In the lab, Al2O3 (amorphous) shows an electron affinity of 3 eV. When a (100)-oriented surface of theta-Al2O3 (17.4 Å film) is calculated with RPBE, the electron affinity is 2.42 eV.
When a (11-20)-oriented surface of InMg4Sb [R-3m] (4.8 Å film) is calculated with DFT (PBEsol), the electron affinity is 3.35 eV.
When a sheet of 2H-WTe2 [P63/mmc] (1 layer) is calculated with hybrid DFT (HSE06), the electron affinity is 3.52 eV.
When a (111)-oriented surface of PbF2 [Fm-3m] (6.9 Å film) is calculated with HSE06@PBE, the electron affinity is 1.96 eV.
When the (100) surface of Ga2O3 (C2/m) is measured, the electron affinity is 4 eV (single crystal, (100) face, photoemission spectroscopy). When the (100) surface of β-Ga2O3 [C2/m] (17.9 Å film) is calculated with DFT (PBE), the electron affinity is 4.90 eV.
We ran DFT (PBEsol) on a sheet of ordered WS1.5Se0.5 [Cm] (1 layer) (remark: doubtful) and found that its electron affinity is 3.79 eV.
We ran DFT (PBEsol) on a (11-20)-oriented surface of Al2NP [R3m] (5.2 Å film) and found that its electron affinity is 4.42 eV.
We ran DFT (r2SCAN) on a (001)-oriented surface of ordered Ge0.4Si0.6 [C2/m] (5.4 Å film, hydrogen-capped) and found that its electron affinity is 3.01 eV.